{"compound": "SrPdIn₃Ga", "space_group": "Cm", "system": "uniaxial [010] strain of -1.5%", "method": "r2SCAN meta-GGA", "density of states N(E) averaged over approximately E_F ± 0.4 eV [states/eV per atom]": 0.368}
{"compound": "Hf₅AlRh₄", "space_group": "P4/mmm", "system": "at 3 GPa", "method": "r2SCAN meta-GGA", "relative volume change [%]": -1.821}
{"compound": "Ta2Nb7", "space_group": "C2/m", "method": "r2SCAN meta-GGA", "volumetric mass density [g/cm^3]": 10.36, "mean nearest-neighbour (NN) spacing [Å]": 2.830, "β angle of the conventional unit cell [deg]": 111.3, "shortest Nb nearest-neighbour distance [Å]": 2.817, "longest Nb bond length in the first coordination shell [Å]": 3.356}
{"compound": "HfPd9Ga2", "space_group": "P4/mmm", "method": "PET-MAD-S 1.6 (machine-learned potential)", "stiffness matrix element C44 [GPa]": 80.27, "ν (Hill average)": 0.326, "polycrystalline longitudinal sound velocity [km s⁻¹]": 4.470, "transverse wave speed c_T in a polycrystalline solid [km s⁻¹]": 2.274, "Debye temperature from elastic constants [K]": 307.1}
{"compound": "SrGeSb2O8", "space_group": "C2/m", "method": "LAK", "remark": "doubtful", "m_h* (harmonic average over directions) [m_e]": 2.312}
{"compound": "Au₂GeSe₃", "space_group": "Cc", "method": "HSE06 hybrid DFT", "remark": "doubtful: it includes the strain energy of another functional's geometry", "enthalpy of formation [eV/atom]": -0.15}
{"compound": "Ag2InAsSe4", "space_group": "I-4", "system": "on the lattice of Ag2InAsTe4", "method": "PBE0", "calculated minimum direct energy gap [eV]": 2.364}
{"compound": "EuAuZn₂Ge", "space_group": "I4mm", "method": "DFT (PBEsol)", "enthalpy of formation [eV/atom]": -0.54}
{"compound": "Sc₃Ga₂Al₃P₈", "space_group": "Cmm2", "method": "DFT (PBEsol)", "remark": "doubtful", "m_h* (harmonic average over directions) [m_e]": 1.191}
{"compound": "Rb₄CuAu₃O₈", "space_group": "Cm", "system": "at 2 GPa", "method": "HSE06 hybrid DFT", "longest Rb bond length in the first coordination shell [Å]": 3.021, "relative volume change [%]": -8.143}
{"compound": "hexagonal gadolinium sesquioxide", "method": "DFT (PBEsol)", "average volume per atom [Å3/atom]": 13.9, "experiment": "Gd2O3 (Ia-3): volume = 15.70 Å³/atom (diffraction)"}
{"compound": "Zr3Ru2Pt", "space_group": "P4/mmm", "system": "+1% biaxial strain in the (001) plane", "method": "r2SCAN meta-GGA", "cell parameter a [Å]": 3.282, "c-axis length [Å]": 9.968, "volumetric mass density [g/cm^3]": 10.38, "mean nearest-neighbour (NN) spacing [Å]": 2.842, "shortest Pt nearest-neighbour distance [Å]": 2.891, "longest Pt bond length in the first coordination shell [Å]": 3.346}
{"compound": "Bi₂AsTe", "space_group": "R3̄m", "method": "r2SCAN meta-GGA", "remark": "doubtful", "density of states N(E) averaged over approximately E_F ± 0.2 eV [states/eV per atom]": 0.621, "mean magnitude of the group velocity on the Fermi surface [10⁵ m/s]": 9.224}
{"compound": "SrCaFeGeO6", "space_group": "P4/nmm", "method": "DFT (PBEsol)", "average volume per atom [Å3/atom]": 10.8}
{"compound": "Ti₂Fe₂Ir₂SnAl", "space_group": "P4̄m2", "system": "uniaxial [110] strain of -3%", "method": "HSE06 hybrid DFT", "remark": "doubtful", "strain energy [meV/atom]": 12.30}
{"compound": "Re₃ZrS₄Te₄", "space_group": "R3m", "method": "DFT (PBEsol)", "average volume per atom [Å3/atom]": 22.4}
{"compound": "ordered Nb₃Mo₀.₂₅W₀.₇₅", "space_group": "I4/mmm", "system": "biaxially strained by +1% in the (001) plane", "method": "PBEsol+DMFT", "largest screened d-shell local moment in the paramagnetic phase [μ_B]": 0.120, "largest equal-time local magnetic moment of any d shell [μ_B]": 1.767, "effective mass enhancement": 1.091}
{"compound": "Ag₂CuAl₂", "space_group": "I4mm", "method": "vdW-DF3-opt1", "average volume per atom [Å3/atom]": 15.3}
{"compound": "SrMg₄Ge₃", "space_group": "P4/mmm", "method": "HSE06 hybrid DFT", "enthalpy of formation [eV/atom]": -0.43}
{"compound": "strontium nitride iodide", "space_group": "R3̄m", "method": "DFT (PBEsol)", "stiffness matrix element C33 [GPa]": 84.98, "stiffness matrix element C44 [GPa]": 25.81, "ν (Hill average)": 0.251, "polycrystalline longitudinal sound velocity [km s⁻¹]": 4.085, "transverse wave speed c_T in a polycrystalline solid [km s⁻¹]": 2.357, "Debye temperature from elastic constants [K]": 262.8}
{"compound": "Ga4Y3N7", "space_group": "R3m", "method": "HSE06 hybrid DFT", "calculated minimum direct energy gap [eV]": 1.950, "m_h* (harmonic average over directions) [m_e]": 0.593}
{"compound": "FeSnPb", "space_group": "Ima2", "system": "AFM, alternating (110) planes", "method": "r2SCAN meta-GGA", "total magnetic moment per atom [μ_B/atom]": 0.00}
{"compound": "Ti3Sn", "space_group": "Pm-3m", "method": "WC", "remark": "doubtful", "mean magnitude of the group velocity on the Fermi surface [10⁵ m/s]": 1.844}
{"compound": "AuCu₂Hg", "space_group": "I4̄m2", "method": "BEEF-vdW", "density of states N(E) averaged over approximately E_F ± 0.2 eV [states/eV per atom]": 0.296, "mean magnitude of the group velocity on the Fermi surface [10⁵ m/s]": 12.14}